We ran r²SCAN+rVV10 on orthorhombic BeGa2Te2 (Ibam, #72) and found that its calculated VBM–CBM gap is 0.6 eV.

We ran r²SCAN+U on triclinic Na2AgCr2O8 (P-1, #2) and found that its calculated smallest direct band-gap energy E_g,dir is 0.58 eV.

We ran r2SCAN on Ga5Si (Cmce) and found that its V/N is 19 A^3/atom.

We ran r²SCAN+U on Ca3FeRhO6 (R-3c) and found that its V/N is 12 A^3/atom. Measurements on it find a volume of 11.94 Å³/atom (diffraction).

When Ta2Mn4Al3C3 (Cmcm) (double counting: fixed, bands: r2scan, kelvin: 600) is calculated with r²SCAN+DMFT at 600 K with a fixed double counting, the minimum of the magnetic-ion character at the VBM and at the CBM (DMFT, 0 if gapless or if the gap is set by a wide band) is 0.00 %.

We ran r²SCAN+DMFT at 600 K with a fixed double counting on YCoNi4 (F-43m) (double counting: fixed, bands: r2scan, kelvin: 600) and found that its minimum of the magnetic-ion character at the VBM and at the CBM (DMFT, 0 if gapless or if the gap is set by a wide band) is 0.00 % and its average long-lived magnetic moment of the Co atoms from DMFT is 1.70 Bohr magnetons.

When rhombohedral Ba2AsI (R-3m, #166) is calculated with HSE06, the calculated smallest direct band-gap energy E_g,dir is 1.88 eV.

We ran r2SCAN on orthorhombic La2Co3 (Cmce, #64) and found that its net spin moment is 0.0 Bohr magnetons per atom.

When tetragonal Be(NO3)2 (I-42d, #122) is calculated with r²SCAN+rVV10, the shear modulus is 4 GPa and the Young's modulus of elasticity is 10 GPa.

We ran r2SCAN on tetragonal Pr4Mn8GeSi3C4 (P4mm, #99) and found that its shear modulus is 68 GPa and its Young's modulus of elasticity is 164 GPa.

When hexagonal Co2TaGe (P63/mmc, #194) is calculated with r2SCAN, the maximum magnetic moment on an individual atom is 0.63 Bohr magnetons, the J_s is 0.00 T, the abs((N_↑ − N_↓)/(N_↑ + N_↓)) at E_F is 0.00 % and the energy change from FM to the most stable non-FM ordering is -6 meV per magnetic atom.

When rhombohedral Sc2HfN (R-3m, #166) is calculated with r2SCAN (remark: the magnetic order is undecided), the maximum magnetic moment on an individual atom is 0.46 Bohr magnetons, the J_s is 0.00 T, the abs((N_↑ − N_↓)/(N_↑ + N_↓)) at E_F is 0.00 % and the energy change from FM to the most stable non-FM ordering is -2 meV per magnetic atom.